r2SCAN+rVV10 predicts that YPtTiTe5 (C2/m) has a volume of 28.1 Å³/atom.

r2SCAN meta-GGA predicts that BaRuI6 (P-31m) has a volume of 48.1 Å³/atom.

HSE06 hybrid DFT predicts that Be3(BO3)(CO3)(OH) (P21) has a volume of 9.6 Å³/atom.

r2SCAN meta-GGA gives layered double perovskite BaLaCo2O6 a volume of 11.6 Å³/atom.

r2SCAN+rVV10 predicts that SeO2 (P42/mbc) (spin-restricted) has a volume of 14.5 Å³/atom. In the lab, SeO2 (P42/mbc) shows a volume of 14.75 Å³/atom (286 K, diffraction).

r2SCAN meta-GGA gives WBeB (Pnma) a volume of 9.5 Å³/atom.

r2SCAN meta-GGA gives YCo3B2 (P6/mmm) a volume of 10.8 Å³/atom. Experiment gives it a volume of 11.11 Å³/atom (diffraction).

r2SCAN+rVV10 gives SbTe3 (R-3m) a volume of 33.0 Å³/atom.

r2SCAN+rVV10 predicts that Mn3As (Cmcm) has a volume of 14.5 Å³/atom.

r2SCAN meta-GGA gives Ta4B3 (I41/amd) a volume of 12.2 Å³/atom.

r2SCAN meta-GGA gives CsRb2Au3Bi2 (R-3m) a volume of 35.5 Å³/atom.

r2SCAN+rVV10 predicts that Na4CdO3 (Imm2) has a volume of 14.8 Å³/atom.

r2SCAN+rVV10 predicts that GeB2Se5 (P-1) has a volume of 23.0 Å³/atom.

r2SCAN+rVV10 gives Hf2Te5 (P21/m) a volume of 30.4 Å³/atom.

r2SCAN meta-GGA predicts that Ru2CuSn (P3) has a volume of 14.8 Å³/atom.

r2SCAN meta-GGA predicts that NaFe4N4 (P1) has a volume of 11.4 Å³/atom.